How well do first-principles methods describe gamma-PbGe4O9?

### Volume
| source | value | notes |
|---|---|---|
| PET-MAD-S 1.6 (machine-learned potential) | 12.75 Å³/atom | calculated |
| r2SCAN+rVV10 | 12.61 Å³/atom | calculated |
| WC | 12.87 Å³/atom | calculated |
| DFT-r2SCAN | 12.75 Å³/atom | calculated |
| DFT-HSE06 | 12.8 Å³/atom | calculated |
| SG4 | 12.73 Å³/atom | calculated |
| MACE-MPA-0 (machine-learned potential) | 13.25 Å³/atom | calculated |
| DFT-PBEsol | 12.75 Å³/atom | calculated |
| HSE12s | 12.62 Å³/atom | calculated |
| expt. | 12.59 Å³/atom | diffraction |